DFT results

[PET-MAD-S 1.6 (machine-learned potential)] rutile titanium dioxide (space group P42/mnm, #136): volume = 10.4 Å³ per atom [measured: volume = 10.41 Å³/atom (diffraction)]
[DFT (LDA)] monoclinic TiSn2Se6 (space group C2/m, #12), -3.6% uniaxial strain parallel to [010]: lowest optical phonon at the zone centre (negative if imaginary) = 34.98 cm⁻¹
[DFT-r2SCAN] Sn5SiN8 (space group Pm): mean electron effective mass = 0.17 electron masses
[PET-OMat-S (machine-learned potential)] monoclinic Mg3La3AlGa2Si3 (space group C2, #5): shear modulus (Hill average) = 20.72 GPa, Young's modulus (Hill average) = 55.37 GPa, Poisson's ratio (Hill average) = 0.337, longitudinal speed of sound in a polycrystal = 4.424 km/s, transverse speed of sound in a polycrystal = 2.196 km/s, elastic Debye temperature = 254.9 K
[rSCAN] hexagonal Zr3In (space group P63/mmc, #194): volume = 22.4 Å³ per atom [measured: Zr3In (Pm-3m): volume = 22.18 Å³/atom (diffraction)]
[DFT-r2SCAN] MgZnZr6O2 (space group Fm-3m): density = 6.259 g/cm³, mean distance to the nearest neighbour = 2.415 Å, lattice constant a = 8.921 Å, mean distance from Mg to its 12 nearest neighbours = 3.154 Å, mean distance from Zn to its 12 nearest neighbours = 3.154 Å
[PET-OMat-S (machine-learned potential)] monoclinic Ga2Al2AsSb3 (space group Cm, #8), same cell size and shape as Ga2Al2PSb3: lowest optical phonon at the zone centre (negative if imaginary) = 43.88 cm⁻¹
[mBJ] MgSO4 (space group Pmn21): calculated smallest direct gap = 8.736 eV
[optB88-vdW] NiSbAs (space group P21/c) (remark: doubtful: it includes the strain energy of another functional's geometry): formation energy = -0.11 eV per atom
[DFT-r2SCAN] tetragonal NbRuSi (space group P4/nmm, #129): formation energy = -0.58 eV per atom
[DFT (LDA)] hexagonal LaGaAl (space group P-6m2, #187): elastic constant C13 = 42.24 GPa, elastic constant C33 = 97.85 GPa, elastic constant C44 = 61.56 GPa, Poisson's ratio (Hill average) = 0.198, longitudinal speed of sound in a polycrystal = 5.121 km/s, transverse speed of sound in a polycrystal = 3.144 km/s
[MS2] rhombohedral Hf2V3Pt (space group R-3m, #166) (remark: doubtful: it includes the strain energy of another functional's geometry): formation energy = -0.46 eV per atom
[PET-OMat-S (machine-learned potential)] cubic V2MoRu (space group Fm-3m, #225) (remark: without LO-TO splitting): highest zone-center phonon frequency = 243 cm⁻¹
[r²SCAN+SOC] orthorhombic Na2PdClBr3 (space group Amm2, #38) (remark: doubtful): hole mass (harmonic mean over directions) = 2.313 m_e
[TM] C54 TiSi2 (space group Fddd), -1.2% uniaxial strain along [100]: density of states within about 0.2 eV of the Fermi level = 0.362 states/eV per atom, energy relative to the unstrained cell = 2.284 meV/atom, uniaxial stress, positive in tension = -4.302 GPa
[DFT-PBEsol] Mg2ZnCdSn2O8 (space group Imm2): mean electron effective mass = 0.24 electron masses
[mTASK] P3O4Br (space group P4/mmm) (remark: doubtful: the gap is so narrow that the bands may be inverted): hole mass (harmonic mean over directions) = 0.781 m_e
[DFT-r2SCAN] orthorhombic PbCd3Se3Te (space group Pmm2, #25), biaxially strained by -3% in the (010) plane: lowest optical phonon at the zone centre (negative if imaginary) = 18.87 cm⁻¹, mean electronic relative permittivity = 6.879, long-wavelength refractive index (mean over directions) = 2.623
[PET-OMAD-S (machine-learned potential)] rhombohedral Sc3In2N5 (space group R-3m, #166) (remark: without LO-TO splitting): highest zone-center phonon frequency = 630 cm⁻¹
[AK13] rhombohedral Cd2Zn3S4Se (space group R3m, #160): calculated band gap = 2.88 eV
[AM05] Cu3Au-type Ni3In, -2.4% uniaxial strain parallel to [001]: net magnetic moment = 0.17 μB per atom
[DFT-PBEsol] tetragonal Pd3FeZn2 (space group P4/mmm, #123) (remark: without LO-TO splitting): highest zone-center phonon frequency = 248 cm⁻¹
[DFT-PBEsol] rhombohedral LiIBr2 (space group R-3m, #166): elastic constant C44 = -2.47 GPa
[PET-OMAD-S (machine-learned potential)] Ta4Cu (space group Fmmm): volume = 16.5 Å³ per atom
[DFT-PBEsol] rhombohedral Pb4SSe2Te (space group R3m, #160), at p = 6 GPa: volume = 26.3 Å³ per atom
[PET-OMAD-S (machine-learned potential)] triclinic BeAl2Te3Se (space group P1, #1): formation energy = -0.47 eV per atom
[DFT-r2SCAN] LiNbO3-type ZnTiO3 (space group R3c), -3% uniaxial strain along [0001]: energy relative to the unstrained cell = 6.263 meV/atom, uniaxial stress, positive in tension = -6.513 GPa
[optB88-vdW] orthorhombic CdGePAs (space group I212121, #24): formation energy = -0.08 eV per atom
[DFT-PBEsol] orthorhombic In4PBiSb2 (space group Amm2, #38): lowest optical phonon at the zone centre (negative if imaginary) = 16.42 cm⁻¹
[HSE12s] tetragonal Ba3In2O5Se (space group P4/mmm, #123): elastic constant C13 = 46.93 GPa, elastic constant C33 = 97.48 GPa, elastic constant C44 = 31.46 GPa, Poisson's ratio (Hill average) = 0.299, longitudinal speed of sound in a polycrystal = 4.583 km/s, transverse speed of sound in a polycrystal = 2.452 km/s
[DFT-PBEsol] orthorhombic TiCuZnAl (space group Pmmm, #47), same cell size and shape as TiAuZnAl: lowest optical phonon at the zone centre (negative if imaginary) = 104.6 cm⁻¹
[DFT-PBEsol] cubic LaPdBi (space group F-43m, #216): shear modulus (Hill average) = 36.58 GPa, Young's modulus (Hill average) = 95.32 GPa, elastic constant C11 = 142.4 GPa, elastic constant C12 = 49.82 GPa, elastic constant C44 = 31.23 GPa [measured: Young's modulus = 83 GPa (half-Heusler, polycrystal, spark plasma sintered, PEM)]